First-principles data

With PET-OMat-S (machine-learned potential), we obtain for PtRuHfSi2 in I-4m2 an E_f of -0.8 eV atom⁻¹.

With DFT (PBEsol), we obtain for VZrTiN3 in I4mm an E_f of -1.6 eV atom⁻¹.

Calculations on L21 InAu2Y with DFT (PBEsol) yield an E_f of -0.7 eV atom⁻¹.

Calculations on TaTiC2 in I4_1/amd with PET-OMAD-S (machine-learned potential) yield an E_f of -0.9 eV atom⁻¹.

With DFT (PBE), we obtain for Zr2VB6 in R-3m an E_f of -0.8 eV atom⁻¹.

With MACE-MPA-0 (machine-learned potential), we obtain for alpha-GeTe in R3m an E_f of -0.1 eV atom⁻¹. Measurements on GeTe (R3m) find a formation enthalpy of -49.5 kJ/mol (powder, 298 K).

Calculations on W3ZrN4 in Pm-3m with PW91 yield an E_f of -0.3 eV atom⁻¹.

Calculations on In2PAs in R-3m with PET-OMat-S (machine-learned potential) yield an E_f of 0.0 eV atom⁻¹.

Calculations on MoRu2Al in Fm-3m with r2SCAN meta-GGA (remark: doubtful: it includes the strain energy of another functional's geometry) yield an E_f of -0.3 eV atom⁻¹.

Calculations on CuRu3 in P-6m2 with MACE-MPA-0 (machine-learned potential) yield an E_f of 0.2 eV atom⁻¹.

With PET-OMAD-S (machine-learned potential), we obtain for Li4H3Cl in Pm-3m an E_f of -0.7 eV atom⁻¹.

With DFT (PBEsol), we obtain for Hg2MgTe3 in P3m1 an E_f of -0.4 eV atom⁻¹.

Calculations on B2 HgLi with DFT (PBEsol) yield an E_f of -0.4 eV atom⁻¹. Measurements on it find a formation enthalpy of -88 kJ/mol.

Calculations on Hg2ZnS3 in P3m1 with DFT (PBEsol) yield an E_f of -0.4 eV atom⁻¹.

With PET-OMAD-S (machine-learned potential), we obtain for SnPbSeTe in R3m an E_f of -0.4 eV atom⁻¹.

Calculations on MgGeN2 in P3m1 with AM05 yield an E_f of -0.5 eV atom⁻¹.

Calculations on TiMo2 in P-3m1 with MACE-MPA-0 (machine-learned potential) yield an E_f of -0.1 eV atom⁻¹.

Calculations on AgAuI2 in I4/mcm with DFT-LDA (remark: doubtful: it includes the strain energy of another functional's geometry) yield an E_f of 0.0 eV atom⁻¹.

Calculations on TaW in P4/nmm with WC (remark: doubtful: it includes the strain energy of another functional's geometry) yield an E_f of -0.1 eV atom⁻¹.

With DFT (PBE), we obtain for TaVN2 in Imm2 an E_f of -1.1 eV atom⁻¹.

With MACE-MPA-0 (machine-learned potential), we obtain for Mo2NbZr in Fm-3m an E_f of 0.0 eV atom⁻¹.

Calculations on BiPdMg in F-43m with DFT (PBEsol) yield an E_f of -0.5 eV atom⁻¹.

Calculations on Ta3Ti in Cmmm with PET-OMat-S (machine-learned potential) yield an E_f of 0.0 eV atom⁻¹.

Calculations on Nb2TaTiN4 in P4mm with DFT (PBEsol) yield an E_f of -1.3 eV atom⁻¹.

Calculations on Pt5Ca in P6/mmm with PET-OMAD-S (machine-learned potential) yield an E_f of -0.5 eV atom⁻¹.

Calculations on Al3Ru2 in I4/mmm with r2SCAN meta-GGA yield an E_f of -0.8 eV atom⁻¹.

Calculations on HfZrC2 in P4/mmm with r2SCAN meta-GGA yield an E_f of -1.1 eV atom⁻¹.

With PET-MAD-S 1.6+D3(BJ) (machine-learned potential), we obtain for 3C-SiC an E_f of -0.4 eV atom⁻¹. In experiments on SiC (F-43m), the formation enthalpy is -65.3 kJ/mol, or -0.338 eV/atom (β, cubic, 298 K).

Calculations on WTaSi in P3m1 with DFT (PBEsol) yield an E_f of 0.2 eV atom⁻¹.

With DFT (PBEsol), we obtain for WMoCV in P3m1 an E_f of 0.2 eV atom⁻¹.

Calculations on ZnAl2Se4 in I-4 with PET-OMAD-S+D3(BJ) (machine-learned potential) yield an E_f of -0.7 eV atom⁻¹.

With DFT (PBEsol), we obtain for ZrBeSi in P6_3/mmc an E_f of -0.8 eV atom⁻¹.